At the hybrid DFT (HSE06) level, Ba2CaTi3O9 in P3m1 shows a theoretical direct gap E_g^dir of 4.15 eV, a calculated density of 5.36 g cm⁻³ and a decomposition energy (negative if stable) of 31 meV atom⁻¹.
At the DFT (r2SCAN) level, orthorhombic CsCo20As6 in Cmmm, no. 65 shows an elongation of the crystal's equilibrium form of 1.02, a percentage area of the main crystallographic form in the equilibrium habit of 76 % and a surface energy weighted by Wulff facet area fractions of 0.52 J/m2.
According to DFT (r2SCAN), Zn3Re4Si5O6N10 in R3m (no spin) has a theoretical direct gap E_g^dir of 1.99 eV.
According to DFT (r2SCAN), trigonal Mg4Au2O3 in P-3m1, no. 164 has a surface energy weighted by Wulff facet area fractions of 0.81 J/m2, a percentage area of the main crystallographic form in the equilibrium habit of 69 %, a Wulff shape flatness of 1.02, an elongation of the crystal's equilibrium form of 1, a Wulff crystal sphericity of 0.86 and an E_form (5 nm NP) of -1.938 eV/atom.
According to DFT (r2SCAN), the (11-22) face of trigonal Mn2C in P-31m, no. 162 has an E_surf of 1.90 J/m2.
At the DFT (r2SCAN) level, Pd2PtCu4 in P-1 shows a calculated density of 12.05 g cm⁻³, a decomposition energy (negative if stable) of 9 meV atom⁻¹, a cohesive energy of 4.34 eV/atom and a total DOS at the Fermi energy of 0.30 per eV per atom.
At the DFT (r2SCAN) level, hexagonal TiTcGe in P-62m, no. 189 shows a formation energy of -0.68 eV/atom.
At the DFT (r2SCAN) level, tetragonal CaSc2O in P4/nmm, no. 129 shows a mean atomic volume of 19.5 Å3/atom.
At the r2SCAN, against HSE06's band edges level, a F interstitial (F_i) in rhombohedral ordered Ga1.5Al0.5O3 in R3, no. 146 shows a donor ionization energy of 3.04 eV, an acceptor ionization energy of 2.23 eV and a trap depth of the deepest defect level, relative to the nearest band edge of 2.23 eV.
At the r2SCAN+rVV10 level, the (001) face of triclinic KB2C4N in P-1, no. 2 (remark: may be polar) shows an E_surf of 0.36 J/m2.
According to DFT (r2SCAN), rhombohedral ScTi2Mo2Ru2 in R-3m, no. 166 has a mean E_vac for a set of vacancies of 3.16 eV.
At the r2SCAN+U level, monoclinic Mn11As2O16 in C2/m, no. 12 shows a maximum on-site magnetic moment of 4.25 μ_B, a J_s of 0.17 T and an energy of the lowest non-ferromagnetic order relative to the ferromagnetic state of -56 meV per magnetic atom.
At the hybrid DFT (HSE06) level, monoclinic La2O2(O2) in C2/m, no. 12 shows a theoretical band gap of 5.28 eV.
At the hybrid DFT (HSE06) level, hexagonal Ge6B7As6N7 in P-6, no. 174 shows a theoretical direct gap E_g^dir of 2.04 eV and a theoretical band gap including spin-orbit coupling of 1.66 eV.
According to DFT-PBEsol, KSbS2 in P21/c has a bulk modulus B of 12 GPa.
According to DFT (r2SCAN), tetragonal CrFe2Pt4 in I4/mmm, no. 139 has a mean atomic volume of 14.4 Å3/atom.
According to DFT (r2SCAN), MnCo in P4/nmm (remark: on (001)) has a r2SCAN-calculated potential of zero charge (PZC) of -1.26 V and a double-layer capacitance (r2SCAN) of 23.0 μF/cm².
At the DFT (r2SCAN) level, the (01-11) face of trigonal ThAl2Ge2 in P-3m1, no. 164 shows a work function Φ of 3.77 eV.
According to optB86b-vdW, orthorhombic germanium monosulfide has a mean atomic volume of 20.7 Å3/atom. Measurements on it find a volume of 20.48 Å³/atom (diffraction).
At the hybrid DFT (HSE06) level, monoclinic Li4CaGd2Al2N6 in C2/m, no. 12 shows a theoretical direct gap E_g^dir of 3.19 eV and a theoretical band gap including spin-orbit coupling of 3.16 eV.
At the DFT (r2SCAN) level, Al4Sn3Ta3S20 in P1 shows a calculated density of 3.99 g cm⁻³, a decomposition energy (negative if stable) of 73 meV atom⁻¹ and a cohesive energy of 4.43 eV/atom.
According to DFT (r2SCAN), rutile platinum dioxide in P42/mnm, no. 136 has a mean atomic volume of 10.9 Å3/atom.
According to DFT (r2SCAN), monoclinic LiZn8GaSe2S8 in P21, no. 4 has a calculated density of 4.16 g cm⁻³, a decomposition energy (negative if stable) of 17 meV atom⁻¹ and a cohesive energy of 3.22 eV/atom.
At the DFT (r2SCAN) level, hexagonal HfTi2PbC2 in P63/mmc, no. 194 shows a mean atomic volume of 14.5 Å3/atom.
At the DFT (r2SCAN) level, hexagonal LaMg15Hf15VB64 in P6/mmm, no. 191 shows a net spin moment of 0.00 Bohr magnetons per atom.
According to r2SCAN+rVV10, the (10-1) surface of OsGe2 in C2/m has an E_surf of 1.52 J/m2.
According to hybrid DFT (HSE06), orthorhombic MgBe4Se2S3 in Cmc21, no. 36 has a theoretical band gap of 4.29 eV.
At the DFT (r2SCAN) level, Tb8CrTe13Cl in Cmc21 (remark: 4f levels left out) shows a theoretical band gap of 0.00 eV.
At the DFT (r2SCAN) level, Zr8Sn in I4/mmm (face: (0 0 1)) shows a contribution of {001} to the surface area of the equilibrium crystal shape (ECS) of 11 %.
According to DFT (r2SCAN), tetragonal ordered Ge0.6875Si0.3125O2 in P-4, no. 81 has a formation energy of -2.13 eV/atom.
According to r2SCAN+U, monoclinic PbCu7W8O32 in C2, no. 5 has a formation energy of -1.72 eV/atom.
According to r2SCAN+rVV10, orthorhombic K2In2Te3 in Fmm2, no. 42 has a theoretical band gap of 0.51 eV.